Calculated properties

crystal; space group; system; expt.; method; remark; result
Ti-Nb-Ga compound Ti2NbGa; Fm-3m, cubic; -; -; PET-OMat-S (machine-learned potential); -; E_form -0.25 eV per atom
lanthanum yttrium copper oxide (La2YCu3O6); C2/m, monoclinic; -; -; MACE-MPA-0+D3(BJ) (machine-learned potential); -; "polycrystalline transverse sound velocity 2.484 km s⁻¹; Debye temperature from elastic constants 323.1 K"
Ta-V-Ga compound TaVGa2; Pm, monoclinic; -; -; optPBE-vdW; -; V/N 15.8 A^3/atom
lithium magnesium titanium selenide (Li2MgTiSe4); I-4, tetragonal; -; -; r²SCAN; -; hole effective mass (harmonic mean over directions) 1.222 m₀
Na2HOCl; P4mm, tetragonal; -; -; r2SCAN+D3(BJ); doubtful; hole effective mass (harmonic mean over directions) 1.979 m₀
In4AlP2N3; Imm2, orthorhombic; -; -; rev-vdW-DF2; doubtful: it includes the strain energy of another functional's geometry; excess enthalpy over a mechanical mixture of Imm2 In4AlP5 and Imm2 In4AlN5 144.1 meV/atom
wurtzite ZnTe; P63mc; -2.4% biaxial strain in the (10-10) plane; ZnTe (P63mc): band gap = 2.3 eV (nanostructure, micro-photoluminescence of single nanowires at room temperature); rev-vdW-DF2; -; computed E_g 1.04 eV
Al4ZrSiO10; Amm2, orthorhombic; -; -; GGA-PBEsol; -; V/N 10.2 A^3/atom
Au2Ni2AsP; P4mm, tetragonal; -; -; PBEsol+DMFT; -; "largest screened d-shell local moment in the paramagnetic phase 0.074 μ_B; max. instantaneous d moment 0.993 μ_B; quasiparticle mass enhancement 1.199"
silver antimonide (AgSb3); P4/mmm, tetragonal; lattice fixed to that of AgIn3; -; HSE; -; computed E_g 0.00 eV
Pd-Cu-Au-In compound Pd3Cu2AuIn6; R-3, rhombohedral; -; -; HSE; -; computed E_g 0.00 eV
tantalum vanadium nitride (TaVN2); Pmm2, orthorhombic; -; -; HSE; -; E_form -1.25 eV per atom
Zr4SiGe3; Pm, monoclinic; -; -; GGA-PBEsol; -; V/N 18.1 A^3/atom
Sc3As2S; Immm, orthorhombic; -2% equibiaxial strain in (100); -; HSE; -; V/N 18.9 A^3/atom
Mg2PN3; Cmc21, orthorhombic; under uniaxial strain of -0.5% in the [001] direction; unstrained Mg2PN3 (Cmc21): volume = 10.87 Å³/atom (diffraction); GGA-PBEsol; -; V/N 10.8 A^3/atom
lead hafnium zirconium oxide (Pb2HfZrO6); R3, rhombohedral; -; -; optB88-vdW; -; V/N 16.2 A^3/atom
silver copper fluoride (AgCuF6); R-3, rhombohedral; +2.4% (11-20) biaxial strain, out-of-plane dimension fixed; -; AM05; doubtful: a missing or small moment may come from starting with too little spin, or none; computed E_g 0.00 eV
lanthanum orthoantimonate; I41/a, tetragonal; -; -; WC; -; conduction-band effective mass 0.45 m₀
Ti-Mo-Ga compound TiMo6Ga; Amm2, orthorhombic; -; -; r²SCAN; -; V/N 15.6 A^3/atom
magnesium cadmium mercury telluride (Mg2CdHgTe4); Pm, monoclinic; -; -; DFT-LDA; doubtful: it includes the strain energy of another functional's geometry; E_form -0.45 eV per atom
Pd-Au-Sn compound Pd2Au2Sn; I4/mmm, tetragonal; -; -; GGA-PBEsol; -; lowest zone-center optical phonon frequency (negative if imaginary) 76.21 cm⁻¹
Mg3Cu2; P-3m1; on the lattice of Mg3Zn2; -; HSE; -; computed E_g 0.00 eV
AgGe2SiP4; Fmm2, orthorhombic; -; -; r²SCAN; -; E_form -0.02 eV per atom
Li2TlAsSe4; I-42m, tetragonal; -; -; HSE; -; V/N 25.9 A^3/atom